Within DFT (PBE), mullite-type PbAlO(BO$_{3}$) is found to have a K$_{0}$ of 71 GPa.
beta-Ga2O3 (C2/m) was studied in AM05, where its K$_{0}$ equals 165 GPa. Measurements on it find a bulk modulus of 185 GPa (β, Voigt average from measured single-crystal stiffnesses).
Within HSEsol, antifluorite diberyllium boride is found to have a K$_{0}$ of 153 GPa. Experiment gives it a bulk modulus of 126 GPa (ceramic, ultrasonic velocity).
Within DFT (PBEsol), orthorhombic titanium(III) oxide chloride (Pmmn) is found to have a K$_{0}$ of 23 GPa. As measured, it has a bulk modulus of 31 GPa (orthorhombic layered oxyhalide, ambient-pressure phase, 300 K, synchrotron x-ray powder diffraction).
Within OFR2, hexagonal osmium (P6$_{3}$/mmc) is found to have a K$_{0}$ of 433 GPa. In experiments on it, the bulk modulus is 373 GPa (hcp).
aragonite-type strontium carbonate was studied in SCAN, where its K$_{0}$ equals 66 GPa. In the lab, it shows a bulk modulus of 62 GPa (powder, high-pressure X-ray diffraction).
orthorhombic CeNiC$_{2}$ (Amm2) was studied in OFR2, Reuss's bound, as under hydrostatic pressure, where its K$_{0}$ equals 157 GPa.
W (Im-3m) was studied in revTPSS, where its K$_{0}$ equals 334 GPa. In experiments on it, the bulk modulus is 299 GPa (single crystal, from elastic constants).
chalcopyrite CdGeAs2 (I-42d) was studied in optB86b-vdW, where its K$_{0}$ equals 56 GPa. Experimentally, CdGeAs2 (I-42d) has a bulk modulus of 70 GPa.
rock-salt vanadium(III) nitride (Fm$\bar{3}$m) was studied in r²SCAN, Reuss's bound at 300 K, where its K$_{0}$ equals 255 GPa. Measurements on VN (Fm-3m) find a bulk modulus of 268 GPa (single crystal, film, Voigt-Reuss-Hill average of measured single-crystal elastic constants).
Within PET-MAD, Reuss's bound at 300 K, on a structure that the potential relaxed and DFT didn't, orthorhombic barium magnesium tetrafluoride (Cmc2$_{1}$) is found to have a K$_{0}$ of 57 GPa. Experiment gives it a bulk modulus of 60.65 GPa (orthorhombic, 293 K, adiabatic, Hill average of measured single-crystal constants, ultrasonic pulse).
paraelectric antimony sulphoiodide (Pnma) was studied in vdW-DF-cx, Reuss's bound, as under hydrostatic pressure, where its K$_{0}$ equals 21 GPa.
cubic caesium (Im$\bar{3}$m) was studied in r²SCAN+D3, where its K$_{0}$ equals 2 GPa. Measurements on Cs (Im-3m) find a bulk modulus of 2 GPa (measurement temperature between 1 and 300 K).
Within BLYP, monoclinic LiCrGe$_{2}$O$_{6}$ (P2$_{1}$/c) is found to have a K$_{0}$ of 88 GPa.
skutterudite LaRu$_{4}$P$_{12}$ was studied in r²SCAN0, where its K$_{0}$ equals 191 GPa. As measured, LaRu4P12 (Im-3) has a bulk modulus of 172 GPa (powder, high-pressure synchrotron XRD).
orthorhombic gadolinium ferrite (Pnma) was studied in BLYP, under hydrostatic pressure, where its K$_{0}$ equals 153 GPa. In the lab, GdFeO3 (Pnma) shows a bulk modulus of 182 GPa (GdFeO3-type perovskite, isothermal, from high-pressure compression).